Crystal	Space group	Case	measured	Functional	Remark	Result
Al₇AsTe₁₆O₄₄	#1	-	-	r2SCANh	-	total magnetic moment per atom 0.0 Bohr magnetons per atom
BaCaSi	#62	-	-	r2SCAN+rVV10	-	atomic volume 33 Å^3/atom
V₅Ge	#65	-	-	PBEsol	-	⟨γ⟩_Wulff 2.506 J m⁻²; proportion of the equilibrium particle surface occupied by the dominant facet type 36 %; equilibrium crystal shape (ECS) flatness 1.06; elongation of the equilibrium morphology 1.06; sphericity Ψ of the equilibrium particle shape 0.94; 5 nm particle formation energy 0.054 eV atom⁻¹
ZnBeSi2N4	Pc	-	-	HSE06	-	HSE06 Fermi surface complexity factor for electrons 1; minimum eigenvalue of the electron effective mass tensor at the HSE06 level 0.40 m_e; effective mass m* of electrons along the axis of largest mass from the HSE06 hybrid functional 0.45 m_e; HSE06 minimum direct CB1–CB2 splitting near the CBM 0.83 eV; assured Fermi surface complexity factor for electrons from HSE06 1; assured HSE06 electron DOS effective mass 0.41 m_e
ordered Cd₀.₂₅Zn₀.₇₅Te	#215	-	-	HSE06+D3	-	theoretical smallest direct gap 2.15 eV; theoretical E_gap with SO coupling 1.84 eV; mass per unit volume 5.87 g cm⁻³; energy relative to the most stable decomposition products 10 meV atom⁻¹
orthorhombic Cu₈GeS₆	-	-	formation enthalpy -0.2943 eV/atom (α, 298 K, EMF)	r2SCAN	-	formation energy -0.3 eV atom⁻¹
tetragonal LaVO4	I41/amd	-	-	r2SCAN+rVV10	-	energy of the next band above the CBM at the same k-point, relative to the CBM 0.75 eV; smallest energy separation to the next band among states near the valence band maximum 0.00 eV; smallest principal effective mass of holes 1.90 m_e; m_h* along the heaviest direction 2.98 m_e; depth of the highest opposite-spin valence state below the valence band maximum 0.00 eV; splitting between the top two valence bands at the VBM 0.18 eV
MgMn₆Sn₆	#191	(0001)-oriented surface	-	RPBE	-	H adsorption energy (RPBE) -0.55 eV; ΔE_ads(OH) at the RPBE level -0.25 eV; H adsorption energy minus OH adsorption energy (RPBE) -0.30 eV
Rb₂SiS₃	#12	-	-	HSE06	-	theoretical energy band gap 3.9 eV
Ta₄GaC₂	#63	Cᵢ center	-	r2SCAN	-	C–host binding energy for a single guest atom -1.83 eV; partial atomic volume of a single added C atom 6.3 Å³; net cell magnetic moment change ΔM for one added C atom 0.00 Bohr magnetons
Ca₆Sn₂O	#225	-	-	r2SCAN	-	mass per unit volume 3.45 g cm⁻³; energy relative to the most stable decomposition products 30 meV atom⁻¹; atomization energy per atom 3.66 eV atom⁻¹
Zr₆ON₂	#136	-	-	r2SCAN	-	total magnetic moment per atom 0.0 Bohr magnetons per atom
Bi₆MoO₁₂	#148	Sᵢ center	-	the study of a defect (r2SCAN, against HSE06's band edges)	-	formation energy of the defect with the Fermi level at mid-gap, under growth conditions that favour it -0.13 eV; energy to form the interstitial from its elemental reservoir at a mid-gap Fermi level -1.05 eV
CaYRuH₆	#216	-	-	r2SCAN	-	compression modulus 77 GPa
hollandite-type manganese dioxide	-	-	MnO2 (P42/mnm): ordered moment 2.34 μB (for Mn)	r2SCAN+U+rVV10	-	largest atomic magnetic moment 2.58 Bohr magnetons; magnetization 0.00 T; magnetic energy difference ΔE = E_other − E_FM (lowest-energy other order) -22 meV per magnetic atom
Lu₁₅YO₁₆Se₈	#8	-	-	r2SCANh	-	atomic volume 16 Å^3/atom
ordered Hg₀.₅Cd₀.₅Se₀.₅S₀.₅	#160	-	-	HSE06+D3	-	atomic volume 26 Å^3/atom
BaPt₂SnBi	#129	-	-	r2SCAN	-	total magnetic moment per atom 0.0 Bohr magnetons per atom
Ga₂CrTe₄	#164	-	-	r2SCAN+rVV10	the magnetic order is undecided	largest atomic magnetic moment 3.59 Bohr magnetons; magnetization 0.21 T; magnitude of the spin polarisation of the Fermi-level density of states 61 %; magnetic energy difference ΔE = E_other − E_FM (lowest-energy other order) 2 meV per magnetic atom
LaCo₄B	#191	(0001)-oriented surface	-	r2SCAN	-	surface formation energy 1.8 J m⁻²
AlIr₂O₆	#136	(110)-oriented surface	-	PET-MAD, on structures that it relaxed and DFT didn't	on (110)	dissociative adsorption barrier of gas-phase H₂O (MLIP, on MLIP-relaxed structures) 0.00 eV
Zr₅GeSb₃	#193	-	-	r2SCAN	-	shear modulus 71 GPa; modulus of elasticity in tension 177 GPa
Na₄OBr₂	#139	-	-	HSE06	-	theoretical energy band gap 3.5 eV
YNi₂₇Si₂₆	#221	-	-	r2SCAN	-	mass per unit volume 6.53 g cm⁻³; energy relative to the most stable decomposition products 282 meV atom⁻¹; atomization energy per atom 4.88 eV atom⁻¹; N(E_F) 0.31 per eV per atom